DFT results

When SrSe (Fm-3m) is measured, the zone-centre TO phonon is 141 cm⁻¹. According to HSE06+D3, B1 SrSe has a TO phonon wavenumber at the Brillouin zone centre of 149 cm^-1. At the optB86b-vdW level, orthorhombic EuF<sub>3</sub> shows a magnetic moment per atom of 1.50 μ_B/atom. At the vdW-DF2 level, LaIr<sub>3</sub> [No. 166] shows a magnetic moment per atom of 0.00 μ_B/atom. When Mg2Ge (Fm-3m) is measured, the band gap is 0.57 eV (CaF2 type, indirect, optical). At the r²SCAN0 level, cubic Mg<sub>2</sub>Ge shows a calculated electronic band gap of 1.28 eV. According to PBE+D3, D03 Fe<sub>3</sub>Ga has a magnetic moment per atom of 1.49 μ_B/atom. Measurements on NiSe2 (Pa-3) find a formation enthalpy of -108.78 kJ/mol, or -0.37582 eV/atom. At the r²SCAN0 level, pyrite-type NiSe<sub>2</sub> [No. 205] shows an E<sub>f</sub> of -0.70 eV/atom. Experiment gives MoBr3 (phase not stated) a formation enthalpy of -283.7 kJ/mol (298.15 K, equilibrium measurements). At the PBEsol level, MoBr<sub>3</sub> [No. 59] shows an E<sub>f</sub> of -0.55 eV/atom. According to r2SCAN, Rb2Cu2TiS4 [P42/mcm] has a calculated minimum direct band gap of 2.11 eV. According to r²SCANh, CsBiGeS<sub>4</sub> [No. 14] has a lattice parameter a of 6.639 Å, a unit-cell edge length b of 7.006 Å, a unit-cell parameter c of 19.267 Å and a β of 111.39 °. Measurements on LuAu2 (I4/mmm) find a = 3.623, c = 8.875 Å (MoSi2 type). According to r2SCAN, LuAu2 [I4/mmm] has a lattice parameter a of 3.655 Å and a unit-cell parameter c of 8.914 Å. According to r²SCAN+D4, Sc<sub>5</sub>Sn<sub>3</sub> [No. 193] has a magnetic moment per atom of 0.00 μ_B/atom. Measurements on FePS3 (C2/m) find a volume of 19.57 Å³/atom (diffraction). At the PBE+U level, FePS3 [C2/m] shows an average volume per atom of 23.5 Å³ per atom. In experiments on ZnS (F-43m), a = 5.409 Å (sphalerite (zinc blende)). According to r2SCAN, sphalerite (ZnS) has a lattice parameter a of 5.390 Å. When Bi2Te3 (R-3m) is measured, the formation enthalpy is -77.38 kJ/mol (273 K, metal solution calorimetry). According to r²SCAN-L, tellurobismuthite (Bi<sub>2</sub>Te<sub>3</sub>) has an E<sub>f</sub> of -0.27 eV/atom. In the lab, InP (F-43m) shows a band gap of 1.35 eV (300 K). At the HSE06+D3 level, cubic InP [No. 216] shows a calculated electronic band gap of 1.59 eV. When CaWO4 (I41/a) is measured, the formation enthalpy is -392.5 kcal/mol (298 K). According to PBEsol, CaWO<sub>4</sub> [No. 88] has an E<sub>f</sub> of -2.70 eV/atom. In experiments on GdPt2 (Fd-3m), the net moment is 2.33 μB/atom (roughly, by magnetic measurements). At the r²SCAN+D4 level, cubic Laves phase GdPt<sub>2</sub> shows a magnetic moment per atom of 2.38 μ_B/atom. Experiment gives PbCl2 (Pnma) a band gap of 4.88 eV (orthorhombic, 298 K). According to B3LYP, orthorhombic PbCl<sub>2</sub> (using the r2SCAN-rVV10 relaxed structure) has a calculated electronic band gap of 5.21 eV. As measured, Cd2SiO4 (Fddd) has a bulk modulus of 119.5 GPa (thenardite structure, high-pressure structure refinement). According to RPBE, Reuss's bound, as under hydrostatic pressure, thenardite-type Cd<sub>2</sub>SiO<sub>4</sub> has a bulk modulus K of 83 GPa. At the HSE06+D3 level, CdCl2-type NiI2 [R-3m] shows an ε<sub>∞</sub> of 5.90. According to BEEF-vdW, orthorhombic Ru<sub>2</sub>Si<sub>3</sub> has an E<sub>f</sub> of -0.58 eV/atom. According to DD-r²SCANH with spin-orbit coupling, pyrochlore Sn<sub>2</sub>Ta<sub>2</sub>O<sub>7</sub> (at the r²SCAN equilibrium geometry) has a calculated electronic band gap of 2.42 eV. Experimentally, CuGaTe2 (I-42d) has a = 6 Å (chalcopyrite, 300 K). At the LDA level, chalcopyrite CuGaTe<sub>2</sub> shows a lattice parameter a of 5.920 Å and a unit-cell parameter c of 11.827 Å. According to revPBE+D3, CdI2-type HfTe<sub>2</sub> has a sound velocity, longitudinal of 2.95 km s⁻¹, a transverse sound velocity v<sub>t</sub> of 1.83 km s⁻¹ and a θ<sub>D</sub> of 196 K.